DFT (r2SCAN) gives the (11-20) surface of delta-WN (space group P-6m2) (9.9 Å film) a density of states within about 0.2 eV of the Fermi level of 0.397 states/eV per atom.
DFT (PBE) gives Cu substituting for Co in Ta4Co2N (space group Fd-3m) (1 in 8) a density of states within about 0.4 eV of the Fermi level of 0.895 states/eV per atom, a spin polarisation near the Fermi level of -16.11 %, a net spin moment of the cell of 7.058 μB and a largest spin moment on one atom of 0.793 μB.
HSE06@PBE gives a free-standing 2D crystal of tungsten molybdenum sulfide WMo₂S₆ (space group Cm, no. 8) (2L) (remark: doubtful) an ionization potential of 5.57 eV.
DFT (r2SCAN) gives a (112̄0)-oriented surface of CuPt-ordered In₀.₅Ga₀.₅As (space group R3m, no. 160) (film 12.5 angstroms in thickness) an ionization potential of 5.12 eV.
DFT (r2SCAN) predicts that scandium replacing calcium (ScCa) in calcium platinum silicide CaPtSi₃ (space group I4mm, no. 107) (1 in every 5 substituted) has a substitution energy of 0.48 eV.
MS2 predicts that Cd₄ZnSeS₄ (space group Cm, no. 8) (remark: doubtful: it includes the strain energy of another functional's geometry) has an energy of formation of -0.62 eV per atom.
DFT (PBEsol) gives the (100) surface of PdCu5 (space group C2/m) (12.7 Å film) (remark: doubtful: it includes the strain energy of another functional's geometry) a surface energy of 1.76 J/m².
rev-vdW-DF2 predicts that carbon replacing nitrogen (CN) (next to 4 In, 1 Sc and 1 Y) in yttrium scandium indium nitride YScInN₃ (space group I4mm, no. 107) (1 in every 15 substituted) (remark: doubtful: it includes the strain energy of another functional's geometry) has a substitution energy of 3.37 eV.
PBE+D3(BJ) gives a sheet of Hf3S5Se (space group Cm) (1 layer) an ionization potential of 6.06 eV.
In the lab, Ge3N4 (P63/m) shows a = 8.038, c = 3.074 Å (powder). DFT (PBEsol) predicts that beta-Ge3N4 (space group P63/m) has a lattice constant a of 8.056 Å and a lattice constant c of 3.085 Å.
PBE+D4 gives Se substituting for S in a sheet of SiS2 (1 in 24) (remark: doubtful: it includes the strain energy of another functional's geometry) a substitution energy of 0.64 eV.
PBE+D3(BJ) gives a neutral tin antisite on the platinum site (SnPt) in SnPtSSe₃ (space group P3m1, no. 156) (24-atom cell, chemical potentials of the pure elements) a defect formation energy of -0.04 eV.
MACE-MPA-0 (machine-learned potential) predicts that the platinum palladium silicide PtPdSi₂ (space group P2₁/m, no. 11) has a bulk modulus of 164 GPa.
r2SCAN+D3(BJ)-ATM predicts that fluorine replacing oxygen (FO) (4-fold site) in Na₄SeSO₈ (space group F222, no. 22) (1 in every 16 substituted) has a net spin moment of the cell of 1 μB and a largest spin moment on one atom of 0.217 μB.
DFT (r2SCAN) gives the cesium potassium thallium oxide CsK₃Tl₄O₄ (space group P1, no. 1) a mean distance from Cs to its 3 nearest neighbours of 2.911 Å.
PBEsol+D3(BJ) predicts that CsPbCl₂F (space group Cmmm, no. 65) has a hole mass (harmonic mean over directions) of 0.265 m_e.